Computed values

Within DFT (r2SCAN), Sr₄AuGa (P4/mmm, tetragonal) is found to have a phonon-limited resistivity at 300 K of 36.7 μΩ cm.
Within r2SCAN+D3(BJ), InSbS₃ (C2/m, monoclinic) (-1% equibiaxial strain in (100)) (remark: without LO-TO splitting) is found to have a highest zone-center phonon of 326 cm⁻¹.
Within DFT (r2SCAN), Ti₃Au₂NiGaAl₂ (Amm2, orthorhombic) (fixed Ti₃Rh₂NiGaAl₂ cell) is found to have a mean distance to the nearest neighbour of 2.525 Å and a mean distance from the Au site to its 11 nearest neighbours of 2.743 Å.
Li2GeSe3 (Imm2) was studied in PET-MAD-S 1.6 (machine-learned potential), where its volume equals 23.7 Å³ per atom.
Within DFT (r2SCAN), Cs₂Ag₂TiS₄ (C222, orthorhombic) is found to have a hole mass (harmonic mean over directions) of 0.862 m_e.
Within DFT-LDA, Cd₅SSe₃Te (R3m, rhombohedral) (+2.4% strain along the [112̄0] axis, no transverse cell relaxation) is found to have an energy relative to the unstrained cell of 4.067 meV/atom and a uniaxial stress, positive in tension of 1.972 GPa.
Zr₃W (Immm, orthorhombic) (fixed Ta₃W cell) was studied in DFT (r2SCAN), where its density of states within about 0.2 eV of the Fermi level equals 1.144 states/eV per atom, its mean Fermi velocity equals 4.287 10⁵ m/s, its Drude plasma energy (mean over directions) equals 6.795 eV and its resistivity times mean free path, ρλ (mean over directions) equals 5.827 10⁻¹⁶ Ω m².
Within BEEF-vdW, fluorite-type PtSn₂ is found to have a formation energy of -0.40 eV per atom.
Y₂ZrP₃ (I4/mmm, tetragonal) (-1% equibiaxial strain in (001)) was studied in PET-OMat-S (machine-learned potential), where its volume equals 20.7 Å³ per atom.
Within DFT-LDA, KAsS₂ (P3̄m1, trigonal) is found to have a volume of 21.7 Å³ per atom.
Within hybrid DFT (HSE06), Ga₂Al₃O₈ (C2/m, monoclinic) (+1% equibiaxial strain in (010)) is found to have a theoretical band gap of 0.00 eV.
Within DFT (r2SCAN), CaY₂O₄ (Fd3̄m, cubic) is found to have a volume of 15.8 Å³ per atom.
TlSnSe₃ (P3̄1m, trigonal) was studied in DFT-LDA, where its lowest optical phonon at the zone centre (negative if imaginary) equals 17.39 cm⁻¹.
MnP-type PdSi (Pnma, orthorhombic) was studied in PET-OMat-S (machine-learned potential), where its volume equals 15.1 Å³ per atom. When it is measured, the volume is 14.51 Å³/atom (diffraction).
Within hybrid DFT (HSE06), RuRhPbO₆ (P312, trigonal) (under 8 GPa) (remark: doubtful) is found to have a theoretical band gap of 0.64 eV.
B2 RuAl was studied in DFT-LDA, where its density of states within about 0.2 eV of the Fermi level equals 0.758 states/eV per atom, its mean Fermi velocity equals 5.804 10⁵ m/s, its Drude plasma energy (mean over directions) equals 8.006 eV and its resistivity times mean free path, ρλ (mean over directions) equals 5.460 10⁻¹⁶ Ω m².
Within hybrid DFT (HSE06), LiScCu₄ (F4̄3m, cubic) is found to have a density of states within about 0.2 eV of the Fermi level of 0.538 states/eV per atom.
SnHfSi₂O₈ (Cmm2, orthorhombic) was studied in DFT (r2SCAN), where its formation energy equals -2.70 eV per atom.
Within DFT (PBEsol), ordered Mg₀.₅Zn₀.₅Se (P4̄m2, tetragonal) (under 6 GPa) is found to have a theoretical band gap of 2.09 eV.
Sc4Pd3AuAg4 (Imm2) was studied in SevenNet-l3i5 (machine-learned potential), where its transverse speed of sound in a polycrystal equals 1.828 km/s and its elastic Debye temperature equals 232.7 K.
BaTiNb₂O₈ (P3̄m1, trigonal) was studied in LDA+U, where its theoretical smallest direct gap equals 2.946 eV.
Within GAM, RbCd₂BO₃Cl₂ (R32, rhombohedral) is found to have a mean electronic relative permittivity of 2.458, a long-wavelength refractive index (mean over directions) of 1.568 and a birefringence (extraordinary less ordinary index) of -0.008.
Within r2SCAN+rVV10, MgLaZnIn₂ (I4mm, tetragonal) is found to have a theoretical band gap of 0.00 eV.
BeOsPb (I4mm, tetragonal) was studied in N12 (remark: without LO-TO splitting), where its highest zone-center phonon equals 462 cm⁻¹.